PET-MAD-S 1.6 (machine-learned potential) gives WMo3N4 in P-3m1 an elastic tensor component C44 of 233.7 GPa, a Poisson's ratio (Voigt–Reuss–Hill average) of 0.262, an aggregate compressional wave velocity V_P of 6.959 km/s, a transverse elastic wave velocity in the polycrystal of 3.953 km/s and a Debye temperature (elastic) of 607.5 K.

PBEsol predicts that Si3CGe2 in I-4m2 has a length of lattice vector a of 3.621 Å, a cell parameter along the c axis of 15.66 Å, a mass density of 3.904 g/cc and a mean nearest-neighbor separation of 2.191 Å.

PBEsol gives lautite (CuAsS) in Pnma (+0.75% (001) biaxial strain) a length of lattice vector a of 11.35 Å, a unit-cell edge length b of 3.786 Å, a cell parameter along the c axis of 5.319 Å, a mass density of 4.957 g/cc, a mean nearest-neighbor separation of 2.268 Å and a shortest center-to-vertex distance in the S coordination polyhedron of 2.260 Å. Measurements on CuAsS (Pnma) find a = 11.356, b = 3.754, c = 5.453 Å (diffraction, on the paper's own axes). Measurements on unstrained CuAsS (lautite, Pna21) find a density of 4.9 g/cm³.

PBE gives NaCuGaS3 in Imm2 an electronic density of states near the Fermi level (within about 0.2 eV) of 0.439 states/eV per atom.

PBEsol predicts that FeCoO2 in R-3m has a net magnetization of 1.69 Bohr magnetons per atom.

PBEsol predicts that FeCoNi in P3m1 (+2% strain along [0001], no Poisson relaxation) has an electronic density of states near the Fermi level (within about 0.2 eV) of 1.223 states/eV per atom, a mean carrier speed at the Fermi energy of 2.499 10⁵ m/s, a spin polarization near E_F of -64.10 %, a largest atomic spin magnetic moment of 2.393 μ_B, an E_strained − E_unstrained of 4.626 meV/atom and a uniaxial stress (tension positive) of 7.503 GPa.

PBE gives Sn2SiGeO8 in Imm2 (remark: doubtful: it includes the strain energy of another functional's geometry) a ΔE_f of -1.61 eV/atom.

PBE gives PbCaSn2O6 in I-42m a volume of 13.5 A^3/atom.

non-SCC DFTB (tight binding) gives SiO2 in Cc a volume of 14.3 A^3/atom. When it is measured, the volume is 14.74 Å³/atom (diffraction).

LDA predicts that Ba2FeNbO6 in Fm-3m has a largest atomic spin magnetic moment of 3.717 μ_B.

r2SCAN predicts that TiMoCoAl5 in P4/mmm has an electronic density of states near the Fermi level (within about 0.2 eV) of 0.618 states/eV per atom.

GLLB-SC gives β-beryllia a conduction-band effective mass of 0.59 m0.

r²SCAN+rVV10 gives L12 MnPt3 in Pm-3m a net magnetization of 1.16 Bohr magnetons per atom. When it is measured, the saturation moment per atom is 1.01 μB.

PBE0@PBE gives MgCdZn2S4 in P3m1 (under uniaxial strain of +1.5% in the [11-20] direction) a calculated bandgap of 3.28 eV.

PBEsol gives InCu7O4 in C2/m (-1% biaxial strain in the (001) plane) (remark: without LO-TO splitting) a highest phonon wavenumber at q = 0 (without LO–TO splitting) of 660 cm^-1.

PBE+D3(BJ) gives In3AlN4 in Cm a calculated minimum direct band gap of 0.415 eV.

HSE06@PBE gives AgLiS in Cmcm (-1% (010) biaxial strain) a calculated bandgap of 2.21 eV.

PBE gives a sheet of BiSb3Te6 (+1% biaxial strain in its plane) a mean nearest-neighbor separation of 3.046 Å, a vertical height h between the lowest and highest atoms of 7.394 Å, a shortest center-to-vertex distance in the Bi coordination polyhedron of 3.097 Å and a longest Bi–neighbour distance in the first coordination sphere of 3.244 Å.

PBEsol gives BaCaHf2O6 in Pm (under uniaxial strain of +2.25% in the [010] direction) a conduction-band effective mass of 0.55 m0.

HSE06@PBE gives InGa3Al2N6 in P-4m2 (-0.75% biaxial strain in the (110) plane) a calculated minimum direct band gap of 2.514 eV.

LDA (VWN) predicts that nickel monoxide (NiO) in Fm-3m (-1.5% (001) biaxial strain) (remark: not the ground state) has an electronic density of states near the Fermi level (within about 0.2 eV) of 0.947 states/eV per atom, a mean carrier speed at the Fermi energy of 4.104 10⁵ m/s and a largest atomic spin magnetic moment of 0.000 μ_B. Measurements on unstrained NiO (Fm-3m) find an ordered moment of 1.93 μB (for Ni).

PBEsol gives diantimony pentoxide (Sb2O5) in P2_1/c (+0.8% (100) biaxial strain) (remark: doubtful: this method may have relaxed the cell to another structure than the given one) a conduction-band effective mass of 0.19 m0.

HSE06 predicts that Zn2NiO3 in P-3m1 (-3% (0001) biaxial strain) has a largest atomic spin magnetic moment of 1.699 μ_B.

rVV10 predicts that Mo4Se3Te5 in Pm (+1% uniaxial strain along [010]) has an E_strained − E_unstrained of 0.701 meV/atom and a uniaxial stress (tension positive) of 0.810 GPa.